Ba3Sr2SnS6 (space group C2) / HSE06 hybrid DFT / computed band gap 2.7 eV
NbPt2 (space group Cmcm) / GGA-PBEsol / volume 16 Å³ per atom; vs experimental value: NbPt2 (Immm): volume = 15.60 Å³/atom (diffraction)
BaP3 (space group C2/m) / sX-LDA / computed smallest direct gap 1.018 eV
ordered In0.75Ga0.25Se0.5S0.5 (space group R3m), -1% biaxial strain in the (0001) plane / N12-SX / computed smallest direct gap 1.817 eV
NiAu2Sn2 (space group P-6m2) / HSE06 hybrid DFT / volume 19 Å³ per atom
MgIn2SiO6 (space group R3) / GGA-PBEsol / static dielectric constant 13
VTaO4 (space group F222) / HISS (remark: not the ground state) / volume 12 Å³ per atom
IrGe2 (space group Fm-3m) / GGA-PBEsol (remark: without LO-TO splitting) / highest zone-center phonon 182 cm⁻¹
Li2ScTlS2Se2 (space group P1), -2.25% uniaxial strain along [010], other dimensions held / evGW0@r2SCAN / computed smallest direct gap 3.545 eV
ordered AlTe0.25Se0.25S0.5 (space group R3m), at 4 GPa / rev-vdW-DF2 / volume 23 Å³ per atom
Nb2InC MAX phase (space group P63/mmc) / PBEsol+DMFT / largest lasting moment of a d shell in the paramagnet 0.076 μB / largest instantaneous moment of a d shell 1.702 μB / mass enhancement of the quasiparticles 1.085
Ta3MoC4 (space group Pmmm) / GGA-PBEsol / formation energy -0.5 eV per atom
ordered PbSe0.8Te0.2 (space group R-3m), at 4 GPa / HISS / computed smallest direct gap 0.702 eV
tetradymite (Bi2Te2S) (space group R-3m) / r2SCAN meta-GGA / computed smallest direct gap 0.586 eV; vs experimental value: band gap = 0.22 eV (polycrystal, from the Seebeck coefficient against temperature)
ordered Cd0.5Hg0.5Te (space group R3m) / vdW-DF2 / volume 40 Å³ per atom
GeSb2S2Te2 (space group R3m) / r2SCAN+rVV10 (remark: doubtful: the gap is so narrow that the bands may be crossed or inverted) / computed smallest direct gap 0.019 eV
Fe2Co (space group I4/mmm), at 8 GPa / HSE06 hybrid DFT (remark: without LO-TO splitting) / highest zone-center phonon 339 cm⁻¹
NiSi2 (space group Fm-3m), +3.6% biaxial strain in the (111) plane / HSE12s / lowest optical phonon at the zone centre (negative if imaginary) 260.7 cm⁻¹
LaZnAl (space group Imm2) / GGA-PBEsol / volume 22 Å³ per atom
Mg3Zn2HgS6 (space group P3m1) / GGA-PBEsol / bulk modulus 63 GPa
BaAu2P4 (space group Fddd) / GGA-PBEsol / volume 22 Å³ per atom; vs experimental value: volume = 22.54 Å³/atom (293 K, diffraction)
Ac2NSeI (space group C2/m) / r2SCAN meta-GGA / hole mass (harmonic mean over directions) 1.698 m_e
SrCa2LiN (space group P4/mmm) / LAK / formation energy -0.4 eV per atom
Ba2SnNbO6 (space group Fm-3m) / MACE-MPA-0 (machine-learned potential) / formation energy -2.6 eV per atom
ordered Hg0.25Zn0.75S0.25Se0.75 (space group P3m1) / Stillinger-Weber (force field) / elastic constant C44 25.26 GPa / Poisson's ratio (Hill average) 0.325 / longitudinal speed of sound in a polycrystal 4.133 km/s / transverse speed of sound in a polycrystal 2.106 km/s / elastic Debye temperature 246.0 K
LuInW2O8 (space group P-3m1), on the lattice of ScInW2O8 / HSE12s / computed band gap 4.8 eV
ZrVLi (space group P4/nmm), at 2.5 GPa / GGA-PBEsol (remark: without LO-TO splitting) / highest zone-center phonon 376 cm⁻¹
PtAu3 (space group Pmmm) / r2SCAN meta-GGA / volume 17 Å³ per atom
Sr2P2O7 (space group C2/m) / DD-RSH-CAM / computed band gap 9.3 eV
Cs2KCo3Se6 (space group C2/m), +1.2% biaxial strain in the (100) plane / HSE06 hybrid DFT / computed smallest direct gap 1.731 eV / energy relative to the unstrained cell 1.865 meV/atom / mean in-plane stress, positive in tension 1.069 GPa
Mn3Ga (space group Fm-3m) / HSE06 hybrid DFT (remark: not the ground state; without LO-TO splitting) / highest zone-center phonon 225 cm⁻¹
AlSiS (space group R-3m), -0.75% biaxial strain in the (0001) plane / r2SCAN+rVV10 / volume 21 Å³ per atom